First-principles data

formula & space group & system & observed & theory & remark & result \\
\hline
MgZnSi2As4 & I-4 & Ga substituting for Si (site 1 of 2), 12.5% Ga & - & LDA & - & calculated maximum gap around the Fermi energy 1.004 eV; calculated HOMO-LUMO gap 0.000 eV \\
tetragonal CuCa₂O₂Br₂ & I4/mmm & - & - & PBE+D3(BJ) & - & heat of formation -2.06 eV/atom \\
monoclinic Cu₄AgNi & Cm & - & - & RPBE & - & heat of formation 0.10 eV/atom \\
orthorhombic Ge₃SiO₈ & Pmmm & Ga_Ge (site 3 of 3), substituted fraction x = 1/12 & - & r2SCAN & - & calculated maximum gap around the Fermi energy 3.210 eV; calculated HOMO-LUMO gap 0.000 eV \\
half-Heusler NiScSb & - & Si_Sb, substituted fraction x = 1/8 & undoped NiScSb (F-43m): band gap 0.38 eV (Arrhenius fit of resistivity) & PBE & - & calculated maximum gap around the Fermi energy 0.275 eV; calculated HOMO-LUMO gap 0.000 eV \\
TaNbN2 & P-6m2 & neutral N vacancy, 36-atom cell & - & PBE & - & average outward relaxation of the first-neighbor shell around the defect 0.011 Å; maximum atomic displacement in the host lattice 0.014 Å \\
orthorhombic MoW₃Ta₂ & Cmm2 & - & - & PET-OMat-S (machine-learned potential) & - & polycrystalline shear modulus in the Voigt-Reuss-Hill approximation 93.33 GPa; E_Hill 248.6 GPa; VRH Poisson's ratio 0.332; polycrystalline longitudinal sound velocity 4.715 km s⁻¹; shear sound speed (polycrystalline) 2.364 km s⁻¹; θD from elastic constants 308.7 K \\
wolframite indium orthoniobate(001) surface & - & d_slab = 10.3 Å & - & LDA & - & ionisation energy 6.88 eV \\
molybdenite (moly disulfide) & P6₃/mmc & Ta_Mo, substituted fraction x = 1/8 & - & r2SCAN & doubtful: it includes the strain energy of another functional's geometry & ΔE_sub -0.55 eV \\
Pb2SnS2Te & P3m1 & (11-20) surface, 4.3 Å film & - & PBE & - & E_surf 0.14 J m⁻² \\
orthorhombic Al₈Cu₂PtRu & C222 & V_Al× (next to 11 Al, 2 Cu, 1 Pt and 1 Ru), 36-atom supercell, elemental reference states & - & PET-OMat-S (machine-learned potential) & - & energy of formation 1.31 eV \\
monoclinic nickel tungsten oxide(001) surface & P2/c & d_slab = 9.8 Å & - & PBEsol & - & highest spin moment of any atom 1.487 μ_B \\
rhombohedral AlTiO₃ & R3c & V_O×, 40-site supercell & - & PBEsol & - & density of states N(E) averaged over approximately EF ± 0.4 eV 0.475 states/eV per atom; near-EF spin polarization 70.47 %; total magnetization of the cell 6.009 μ_B; highest spin moment of any atom 0.631 μ_B \\
cubic tellurium(001) surface & Pm3̄m & d_slab = 12.8 Å & - & LDA & doubtful: it includes the strain energy of another functional's geometry & E_surf 0.29 J m⁻² \\
trigonal Ga₃InN₄ & P3m1 & Sn_Ga (site 3 of 3), substituted fraction x = 1/12 & - & MACE-MPA-0 (machine-learned potential) & - & ΔE_sub 1.53 eV \\
alpha-titanium nitride bromide & - & Hᵢ×, 24-site supercell & - & vdW-DF-cx & doubtful & total magnetization of the cell 0.001 μ_B; highest spin moment of any atom 0.000 μ_B \\
rock salt burnt lime(110) surface & Fm3̄m & d_slab = 6.8 Å & CaO (Fm-3m): electron affinity 0.8 eV (approximate) & HSE06@PBE & - & electron affinity 1.30 eV \\
Al3GaTe2SeS & P3m1 & - & - & PBE+D3(BJ) & - & me* 0.44 mₑ \\
CuZnAsBr & R3m & sheet, 4 layers & - & r2SCAN & - & density of states N(E) averaged over approximately EF ± 0.2 eV 0.238 states/eV per atom \\
β-manganese(II) pyrovanadate & - & - & Mn2V2O7 (alpha, triclinic, P-1): ordered moment 5.19 μB (single crystal, for Mn, 4 K, single-crystal neutron diffraction refinement) & r2SCAN & - & highest spin moment of any atom 4.361 μ_B \\
monoclinic TiSc₂SiO₇ & Cm & - & - & HSE06 & - & calculated VBM–CBM gap 5.88 eV \\
monoclinic Al₂GaIn₂P₂As₃ & Pm & - & - & r2SCAN & doubtful: it includes the strain energy of another functional's geometry & heat of formation -0.50 eV/atom \\
trigonal SnTiTe₄ & P3m1 & Nb_Ti, substituted fraction x = 1/4 & - & PBE+D3(BJ) & - & lattice parameter a 3.892 Å; lattice constant c 13.01 Å; average distance from the dopant site to its 6 nearest neighbors 2.822 Å; volume change per atom -0.152 % \\
orthorhombic palladium diselenide & - & V_Se×, 24-site supercell & - & rVV10 & - & average outward relaxation of the first-neighbor shell around the defect -0.020 Å; maximum atomic displacement in the host lattice 0.218 Å \\
InGa2Al3N6 & P31m & - & - & r2SCAN+D3(BJ) & - & frequency of the highest optical mode at Γ in the computed cell 731.3 cm-1; E_mix (ref. GaAlN₂ and InAlN₂, both P3m1) -8.912 meV per atom \\
rhombohedral Ge₃Si₄ & R3m & P_Si (site 3 of 8), 4.17% P substitution & - & PBEsol & - & calculated HOMO-LUMO gap 0.000 eV \\
epsilon-indium(II) selenide & - & two-dimensional structure, 2-layer & - & optB86b-vdW & - & ionisation energy 5.79 eV \\
theta-aluminum(III) oxide & - & V_O× (site 2 of 3), supercell of 30 atoms, under oxygen-rich conditions & - & PBE & doubtful: it includes the strain energy of another functional's geometry & energy of formation 6.58 eV \\
rutile TiO2 & P42/mnm & neutral Li interstitial, 24-atom cell, O-rich & - & SevenNet-l3i5+D3(BJ) (machine-learned potential) & - & energy of formation -1.40 eV \\
monoclinic ZnMgO₂ & C2/m & - & - & PBEsol & - & lattice parameter a 9.957 Å; b 3.003 Å; lattice constant c 5.186 Å \\
hexagonal Zn₃Mn(0001) surface & P6₃/mmc & d_slab = 4.3 Å & - & vdW-DF & - & magnetic moment 0.80 μ_B/atom \\
Ca2TeSe & P4/mmm & - & - & PBEsol & - & θD from elastic constants 284.5 K \\